Sr2AgAuGe2 (P-6m2, no. 187) | PBE | V/N 26.3 Å^3/atom
BaBi (Pm-3m, no. 221) | r2SCAN+rVV10 | net magnetic moment μ 0.00 μ_B/atom
Rb2Po2O5 (P21/c, no. 14) | r2SCAN | D_calc 6.46 g/cm3 | energy relative to competing phases -18 meV per atom | cohesive energy E_c 3.57 eV/atom
KTaOCl4 (C2/m) | r2SCAN | net magnetic moment μ 0.00 μ_B/atom
TaPt3 (P21/m, no. 11) | r2SCAN | D_calc 20.40 g/cm3 | energy relative to competing phases -91 meV per atom | cohesive energy E_c 7.02 eV/atom | electronic DOS g(E_F) 0.32 per eV per atom
Ba3Al2As4 (Pnma, no. 62) | r2SCAN (remark: without LO-TO splitting) | top zone-centre optical mode 369 cm-1
defect chalcopyrite cadmium gallium telluride | the Wannier-Mott model (on r2SCAN's masses and permittivity) | exciton radius in the hydrogenic Wannier-Mott model 45.3 angstrom | exciton binding energy E_b (Wannier–Mott model) 0.019 eV
Th3N4 (R-3m) | an optimally tuned hybrid (PBE-based) | tuned short-range Hartree–Fock exchange fraction 14.8 % | position variance ⟨r²⟩ − ⟨r⟩² of the tuning Wannier function 2.49 Å²
Li2MgHgSb2 (I-42d, no. 122) | r2SCAN | electron effective mass in the lightest direction 0.22 m0 | m*_e along the heaviest axis 0.32 m0 | conduction-band density of states effective mass 0.28 m0 | energy of the next band above the CBM at the same k-point, relative to the CBM 0.33 eV | minimum energy separation to the next conduction band for states near the CBM 0.00 eV | hole effective mass in the lightest direction 0.36 m0
TaBe3B (Pm-3m, no. 221) | r2SCAN | V/N 9.8 Å^3/atom
Cd2(BF4)As (P212121) | HSE06 | calculated E_g 2.74 eV
CsTl(IO3)2 (R3m, no. 160) | HSE06 | calculated E_g 4.08 eV
SrCaZr2O6 (R3, no. 146) | PBEsol | enthalpy of formation -3.36 eV/atom
LiSb3O8 (P21/c, no. 14) | r2SCAN, averaged at 300 K | direction-averaged hole mass 1.73 m0
LaBeSi (P63/mmc, no. 194) | linear response in PBEsol | electron-phonon mass enhancement parameter λ 0.63
CaSiC (Cmcm) | r2SCAN+rVV10 | D_calc 2.90 g/cm3 | energy relative to competing phases 206 meV per atom | cohesive energy E_c 5.14 eV/atom | electronic DOS g(E_F) 0.14 per eV per atom
AgTe3 (Im-3m, no. 229) | optB86b-vdW | V/N 28.3 Å^3/atom; vs experiment: AgTe3 (R3m): volume 28.44 Å³/atom (diffraction)
Cs2ReI6 (Fm-3m) | r2SCAN+rVV10 | V/N 41.1 Å^3/atom
SbBr2F (Cm) | r2SCAN | ε_∞ 3.80
Bi6MoO12 (R-3, no. 148) | r2SCAN | D_calc 8.75 g/cm3 | energy relative to competing phases 31 meV per atom | cohesive energy E_c 4.29 eV/atom
LiTi6Nb3O20 (Cmm2, no. 35) | r2SCAN with independent particles and HSE06's gap, at 589 nm | birefringence Δn at 589 nm for a photon energy below the direct gap 0.218 | refractive index n at 589 nm (below the direct band gap) 2.48
RhSCl (Pmmn) | r2SCAN+rVV10 | net magnetic moment μ 0.00 μ_B/atom
Ta2WH3 (Cccm, no. 66) | r2SCAN | net magnetic moment μ 0.00 μ_B/atom
cesium hexabromobismuthate(III) (P42/m, no. 84) | DD-r2SCANH with spin-orbit coupling | calculated E_g 4.34 eV